Crystal & Symmetry & Case & Theory & Remark & Result & measured \\
\hline
rhombohedral ScSb3Se2Te4 & R3m & - & PBE+D3(BJ) & - & a 4.137 Å; c lattice constant 58.88 Å; mass per unit volume 6.155 g/cm^3; nearest-neighbor distance averaged over all atoms 2.896 Å & - \\
orthorhombic Sn4SSe2Te & Pmm2 & -1% (001) biaxial strain & DFT-PBEsol & - & E_strain 1.976 meV atom⁻¹; average in-plane stress (σxx + σyy)/2 (tensile > 0) -1.071 GPa & - \\
monoclinic Hg3S2Se & C2 & - & r2SCAN+rVV10 & - & volume 25 Å³/atom & - \\
NbOBrI & - & free-standing 2D crystal, in-plane εxx = εyy = -1.5% & rVV10 & doubtful & theoretical minimum direct band gap 0.845 eV & - \\
hexagonal Zr4ZnPbC2 & P-6m2 & - & MACE-MPA-0 (machine-learned potential) & without LO-TO splitting & highest optical phonon frequency at Γ 447 1/cm & - \\
monoclinic Sc5InN6 & C2/m & - & SevenNet-l3i5 (machine-learned potential) & - & bulk modulus B 190 GPa & - \\
Hg3Se2Te & P63mc & - & DFT-r2SCAN & - & volume 32 Å³/atom & - \\
NbMo & Pm-3m & - & DFT-PBE & - & DOS near EF (about ±0.2 eV) 0.604 states/eV per atom; mean Fermi velocity ⟨vF⟩ 8.199 10⁵ m/s & - \\
rhombohedral ScInN2 & R-3m & - & GLLB-SC & - & theoretical minimum direct band gap 3.612 eV & - \\
rhombohedral KLuS2 (potassium lutetium sulfide) & R-3m & - & LDA (VWN)+SOC & - & electron effective mass 0.49 m0 & - \\
rhombohedral CuAlTi2O6 & R3 & -1.5% (0001) biaxial strain & DFT-r2SCAN & - & E_strain 6.347 meV atom⁻¹; average in-plane stress (σxx + σyy)/2 (tensile > 0) -7.069 GPa & - \\
orthorhombic MoAg & Cmmm & uniaxial [001] strain of -2% & DFT (LDA) & - & DOS near EF (about ±0.2 eV) 0.719 states/eV per atom; mean Fermi velocity ⟨vF⟩ 5.680 10⁵ m/s & - \\
cubic Ru3O4 & Fd-3m & - & DFT-PBE & doubtful & DOS near EF (about ±0.4 eV) 1.013 states/eV per atom; near-EF spin polarization -22.64 %; maximum local spin moment 0.618 μB & - \\
In2Cu & I4/mmm & - & DFT-PBE & - & mass per unit volume 7.701 g/cm^3; nearest-neighbor distance averaged over all atoms 2.873 Å; a 3.165 Å; c lattice constant 12.63 Å; mean bond length between the In site and its 12 nearest neighbours 3.184 Å & - \\
cubic NaBeAs & F-43m & - & PET-MAD-S 1.6 (machine-learned potential) & - & Debye temperature from elastic wave velocities 374.6 K & - \\
tetragonal PbSrSn2O6 & P4/mmm & - & DFT-r2SCAN & - & theoretical bandgap energy 2.2 eV & - \\
hexagonal Li2AgSbO4 & P-6m2 & - & DFT-PBEsol & - & E_form -1.1 eV per atom & - \\
hexagonal MgCo2 & P63/mmc & magnetic ordering: ferromagnetic & DFT (LDA) & doubtful & DOS near EF (about ±0.4 eV) 1.154 states/eV per atom & - \\
MgAgAs-type ScAuSn & - & - & DFT-PBEsol & - & longitudinal wave velocity of the polycrystalline aggregate 4.275 km s⁻¹; transverse sound velocity vt of the polycrystalline aggregate 2.275 km s⁻¹; Debye temperature from elastic wave velocities 269.8 K & - \\
rhombohedral TiTaCSi & R3m & - & PET-OMat-S (machine-learned potential) & - & E_form -0.6 eV per atom & - \\
orthorhombic Ga2PAs & Pmn21 & - & r2SCAN+D3(BJ)-ATM & - & theoretical bandgap energy 1.6 eV & Ga2PAs (alloy, F-43m): band gap 2.0 eV (300 K) \\
rosiaite (lead metaantimonate) & - & - & r2SCAN+rVV10+SOC & - & volume 15 Å³/atom & volume 14.49 Å³/atom (diffraction) \\
Ta2SiC & P4/mmm & - & DFT-r2SCAN & - & bulk modulus B 223 GPa & - \\
tetragonal TiRh & - & -2% (110) biaxial strain & DFT-PBE & - & volume 15 Å³/atom & unstrained TiRh (P4/mmm): volume 14.60 Å³/atom (diffraction) \\
cubic Ba2CuWO6 & Fm-3m & - & DFT-PBE & - & theoretical bandgap energy 0.0 eV & - \\
monoclinic CoPtNi2Si4 & Pm & - & DFT-r2SCAN & - & DOS near EF (about ±0.2 eV) 0.263 states/eV per atom & - \\
2H-WSe2 & P63/mmc & at 0.5 GPa & GW (G0W0 from PBE) & - & theoretical bandgap energy 1.2 eV & WSe2 (2H, P63/mmc) at ambient pressure: band gap 1.2 eV \\
orthorhombic NaZnHCl2 & Pmmm & - & DFT-PBEsol & - & volume 17 Å³/atom & - \\
monoclinic ZrO2 & P21/c & - & HSE06@PBE & - & theoretical bandgap energy 5.6 eV & band gap 5.5 eV \\
orthorhombic PbTiO2Se & Pmm2 & - & HSEsol & - & theoretical minimum direct band gap 1.579 eV & - \\
orthorhombic VTa2NbO8 & Imm2 & - & optB88-vdW & - & magnetization M 0.2 μ_B/atom & - \\
orthorhombic SnSiO4 & Cmmm & +1% (010) biaxial strain & GW (G0W0 from PBE) & - & theoretical minimum direct band gap 3.800 eV & - \\